Compound  Symmetry  System  Functional  Remark  Result  observed
Cs5F4Cl  C2/m  neutral F vacancy (site 1 of 2), 30-atom cell  DFT (PBEsol)  -  mean outward relaxation of the nearest neighbours around the defect 0.157 angstrom; maximum atomic displacement in the host lattice 0.199 angstrom  -
orthorhombic Ni2Co4WMo  Cmmm, orthorhombic  -  rev-vdW-DF2  -  mean density of states in a window of roughly ±0.4 eV centred on E_F 1.198 states/eV per atom  -
AuKBr3  -  film, in (100) orientation,, ~11 Å thick, indexed on the ordered crystal's axes, outermost Br replaced by I  DFT (PBEsol)  -  E_vac − E_VBM 5.40 eV  -
tetragonal Ga2PtIrBa  P4/nmm, tetragonal  (100) face, film thickness 10.9 Å  HSE06 hybrid DFT  -  work function 3.37 eV  -
orthorhombic Zn2AgY5  Fmmm, orthorhombic  -  r2SCAN+SOC  -  mean density of states in a window of roughly ±0.4 eV centred on E_F 1.039 states/eV per atom  -
orthorhombic Cr3CN  Cmcm, orthorhombic  (110) face, film thickness 5.3 Å  DFT (PBEsol)  -  work function 4.27 eV  -
Ti5Te8  C2/m  neutral Ti interstitial, 26-atom cell  r2SCAN meta-GGA  -  maximum atomic displacement in the host lattice 0.168 angstrom  -
cubic In3Yb  Pm-3m, cubic  (111) face, film thickness 5.3 Å  r2SCAN meta-GGA  -  theoretical bandgap 0.00 eV  -
CaMgGe  Pnma  (100) surface, 14.8 Å film  optB86b-vdW  -  E_vac − E_VBM 2.36 eV  -
Zn3CdMgTe5  -  film, in (010) orientation,, around 9 Å in thickness, indices relative to the ordered structure's axes  optPBE-vdW  -  E_vac − E_VBM 5.48 eV  -
monoclinic AlB5P5As  Pm, monoclinic  neutral vacancy on the P sublattice (site 3 of 5), 24-atom supercell, referenced to the pure elements  HSE06 hybrid DFT  doubtful: it includes the strain energy of another functional's geometry  formation energy 4.49 eV  -
Zr2PdAl  P4/mmm  Ta substituting for Zr, 1 in 16  r2SCAN+rVV10  -  substitution energy 0.69 eV  -
monoclinic BiSc2SbTe6  Pm, monoclinic  isolated sheet, 2L  HSE06+D3  -  theoretical minimum direct band gap 0.310 eV  -
orthorhombic PbO2  Pnnm, orthorhombic  -  HSE06 hybrid DFT  doubtful: the gap is so narrow that the bands may be crossed or inverted  theoretical bandgap 0.10 eV  PbO2 (β, P42/mnm): optical gap = 1.7 eV
monoclinic Sn3HfS5Se3  Pm, monoclinic  -  PET-MAD-S 1.6+D3(BJ) (machine-learned potential)  -  average volume per atom 24.1 Å^3/atom  -
Ag4CuS2  R-3m  -  PET-OMat-S (machine-learned potential)  without LO-TO splitting  highest-frequency Γ mode without LO–TO splitting 287 cm⁻¹  -
orthorhombic PdPt2Ge  Fmmm, orthorhombic  neutral vacancy on the Pt sublattice (13-fold site), 32-atom supercell, referenced to the pure elements  DFT-LDA  doubtful: it includes the strain energy of another functional's geometry  formation energy 1.25 eV  -
Ru2PtCuAl2  Cmmm  (100) surface, 8.3 Å film  mBEEF  -  mean density of states in a window of roughly ±0.2 eV centred on E_F 0.884 states/eV per atom  -
monoclinic Ni2CoFe  Pm, monoclinic  -  MACE-MPA-0 (machine-learned potential)  doubtful: it relaxed to a cell whose proportions differ from the given one's by over 8%  isotropic shear modulus μ (Hill approximation) 86.28 GPa; Young's modulus (Voigt–Reuss–Hill average) 224.1 GPa; ω_max(Γ) of the simulation cell 247.8 cm⁻¹; Hill-averaged Poisson ratio 0.299; polycrystalline P-wave velocity 5.914 km/s; transverse sound velocity v_t of the polycrystalline aggregate 3.169 km/s  -
trigonal TaZr2C2N  P3m1, trigonal  Si substitutional on C (next to 3 Ta and 3 Zr), substituted fraction x = 1/8  DFT (PBEsol)  -  mean density of states in a window of roughly ±0.4 eV centred on E_F 0.271 states/eV per atom  -
tetragonal TiHfN2  I41/amd, tetragonal  neutral vacancy on the Hf sublattice, 32-atom host supercell  r2SCAN meta-GGA  -  optical reflectivity at a wavelength of 589 nm 53.60 %; index of refraction at 589 nm 0.723; index of refraction at 193 nm 2.257; extinction coefficient at 193 nm 1.645  -
monoclinic Mo2Nb2S7Se  Pm, monoclinic  neutral vacancy on the S sublattice (site 6 of 7), 24-atom supercell, referenced to the pure elements  HSE06+D3(BJ)  doubtful: it includes the strain energy of another functional's geometry  formation energy 3.59 eV  -
tetragonal InAgAu  I4mm, tetragonal  (110) face, film thickness 10.1 Å  MVS  -  mean density of states in a window of roughly ±0.2 eV centred on E_F 0.285 states/eV per atom  -
cubic Zn4ZrHf  F-43m, cubic  Ti substitutional on Hf, substituted fraction x = 1/4  DFT-LDA  doubtful  substitution energy 0.03 eV  -
tetragonal ZnBeSe2  P-4m2, tetragonal  Cl substitutional on Se, substituted fraction x = 1/16  r2SCAN meta-GGA  -  substitution energy 2.11 eV  -
Mg4AlSn  P4/mmm  (101) surface, 11.6 Å film  MS-B86bl  -  work function 3.53 eV  -
hexagonal perovskite VCsCl3  -  -  PBEsol+DMFT  not the ground state  largest long-lived d-shell local moment in the paramagnetic state 2.950 μB; instantaneous d-shell moment (maximum over sites) 3.026 μB  -
Sc4Rh7Ge6  Im-3m  Mg substituting for Sc, 1 in 8  r2SCAN meta-GGA  -  substitution energy 1.54 eV  -
hexagonal BaS  P63/mmc, hexagonal  -  HSE06 hybrid DFT  -  average volume per atom 32.3 Å^3/atom  BaS (Fm-3m): volume = 32.58 Å³/atom (diffraction)
monoclinic AlGaIn2P4  Pc, monoclinic  neutral vacancy on the Al sublattice, 32-atom supercell, referenced to the pure elements  r2SCAN meta-GGA  doubtful: a label or description may not fit the structure that was computed  formation energy 4.16 eV  -
tetragonal Rh3WMg2  P4/mmm, tetragonal  neutral vacancy on the Mg sublattice, 24-atom host supercell  DFT (PBEsol)  -  mean density of states in a window of roughly ±0.4 eV centred on E_F 0.725 states/eV per atom  -
cubic InPd3  Pm-3m, cubic  Rh substitutional on Pd, substituted fraction x = 1/24  HSE06 hybrid DFT  -  mean density of states in a window of roughly ±0.4 eV centred on E_F 0.547 states/eV per atom  -